First-principles data

- silicon(IV) oxide (space group P212121): HSE06 calculated largest Eg near the Fermi energy 7.506 eV, calculated E_gap (HOMO-LUMO) 7.506 eV; vs measured: SiO2 (hexagonal, P3121): band gap 8.9 eV (direct)
- chalcopyrite cadmium tin diphosphide, chlorine substituting for phosphorus, 1 in 16: r²SCAN calculated largest Eg near the Fermi energy 0.653 eV, calculated E_gap (HOMO-LUMO) 0.653 eV; vs measured: undoped CdSnP2 (chalcopyrite, I-42d): band gap 1.17 eV (direct, lowest interband transition A)
- Ag2CuAsO4 (space group P1), hydrogen substituting for oxygen (site 3 of 4), 1 in 16: HSE06 (remark: doubtful) calculated largest Eg near the Fermi energy 1.548 eV
- ilmenite-type ZnTiO3 (space group R-3), Hg substituting for Zn, 1 in 8: HSE06 calculated largest Eg near the Fermi energy 4.483 eV, calculated E_gap (HOMO-LUMO) 4.483 eV; vs measured: undoped ZnTiO3 (R-3): band gap 3.1 eV
- Ga5PSb4 (space group I-4), neutral antimony antisite on the phosphorus site, 40-atom cell: HSE06 calculated largest Eg near the Fermi energy 1.169 eV, calculated E_gap (HOMO-LUMO) 1.169 eV
- tetragonal trilead tetraoxide, yttrium substituting for lead (6-fold site), 1 in 12: HSE06 calculated largest Eg near the Fermi energy 2.071 eV, calculated E_gap (HOMO-LUMO) 0.000 eV; vs measured: undoped Pb3O4 (red lead, P42/mbc): band gap 2.25 eV
- SiS2 (space group P21/c), Pb substituting for Si, 1 in 12: HSE06+D3(BJ) calculated largest Eg near the Fermi energy 2.726 eV, calculated E_gap (HOMO-LUMO) 2.726 eV
- K2H2MnOF5 (space group P21/m), neutral oxygen-site vacancy, 44-atom cell: revPBE0 (remark: not the ground state; doubtful) calculated largest Eg near the Fermi energy 3.987 eV
- MgLaNO (space group Pmc21), neutral oxygen-site vacancy, 32-atom cell: BLYP calculated largest Eg near the Fermi energy 0.744 eV, calculated E_gap (HOMO-LUMO) 0.744 eV
- barium metatitanate (space group C2221), platinum substituting for titanium (site 1 of 2), 1 in 6: HSE06 calculated largest Eg near the Fermi energy 3.319 eV, calculated E_gap (HOMO-LUMO) 3.319 eV; vs measured: BaTiO3 (P4mm): band gap 3.2 eV (undoped)
- α-sodium vanadium trioxide (space group C2/c), lithium substituting for sodium (site 2 of 2), 1 in 8: HISS calculated largest Eg near the Fermi energy 5.529 eV, calculated E_gap (HOMO-LUMO) 5.529 eV; vs measured: undoped NaVO3 (C2/c): band gap 3.1 eV (powder, 295 K, diffuse reflectance)
- LiNbO3-type zinc metagermanate, indium substituting for germanium, 1 in 8: HSE06 (remark: doubtful: the run may have ended in a false, metastable or unconverged electronic or spin state) calculated largest Eg near the Fermi energy 3.475 eV
- K2CdSn (space group Cmcm), germanium substituting for tin, 1 in 8: HSE06 calculated largest Eg near the Fermi energy 0.312 eV, calculated E_gap (HOMO-LUMO) 0.312 eV
- ScIn2Al2N5 (space group Cm): RS-DDH calculated largest Eg near the Fermi energy 3.087 eV, calculated E_gap (HOMO-LUMO) 3.087 eV
- In7GaPAs7 (space group P1), neutral In vacancy (site 2 of 7), 32-atom cell: HSE06 calculated largest Eg near the Fermi energy 0.409 eV, calculated E_gap (HOMO-LUMO) 0.000 eV
- Ba3SrNb2O9 (space group P-3m1), As substituting for O (6-fold site), 1 in 18: HSE12s (remark: doubtful) calculated largest Eg near the Fermi energy 0.654 eV, M_tot per cell 0.500 μ_B, largest on-site spin moment 0.265 μ_B
- CdHg3ZnTe5 (space group Cm), neutral mercury-site vacancy (site 1 of 3), 30-atom cell: HSE06 (remark: doubtful: the run may have ended in a false, metastable or unconverged electronic or spin state) calculated largest Eg near the Fermi energy 0.627 eV, calculated E_gap (HOMO-LUMO) 0.000 eV
- Ra2ScSbO6 (space group Fm-3m): MGGAC calculated largest Eg near the Fermi energy 4.316 eV, calculated E_gap (HOMO-LUMO) 4.316 eV
- Cu2CoCrO4 (space group C2/m): optB88-vdW calculated largest Eg near the Fermi energy 0.787 eV, calculated E_gap (HOMO-LUMO) 0.787 eV
- hafnium(IV) oxide (space group Pca21): GW (G₀W₀@r2SCAN) calculated largest Eg near the Fermi energy 6.181 eV, calculated E_gap (HOMO-LUMO) 6.181 eV; vs measured: HfO2 (phase not stated): band gap 5.8 eV (approximate value)
- Sc7AlN8 (space group Pmmm), neutral scandium-site vacancy (site 4 of 4), 32-atom cell: HSE06 calculated largest Eg near the Fermi energy 1.347 eV, calculated E_gap (HOMO-LUMO) 0.000 eV
- SbS (space group P-3m1), bismuth substituting for antimony (site 2 of 3), 1 in 18: M05-2X calculated largest Eg near the Fermi energy 1.705 eV, calculated E_gap (HOMO-LUMO) 1.705 eV
- FrAuSe (space group Cmcm): LDA calculated largest Eg near the Fermi energy 1.341 eV, calculated E_gap (HOMO-LUMO) 1.341 eV
- α-quartz germanium(IV) oxide, iron substituting for germanium, 1 in 9: HSE06 calculated largest Eg near the Fermi energy 2.394 eV, calculated E_gap (HOMO-LUMO) 2.394 eV, M_tot per cell 4 μ_B, largest on-site spin moment 3.230 μ_B; vs measured: undoped GeO2 (hexagonal, quartz type, P3121): band gap 6.6 eV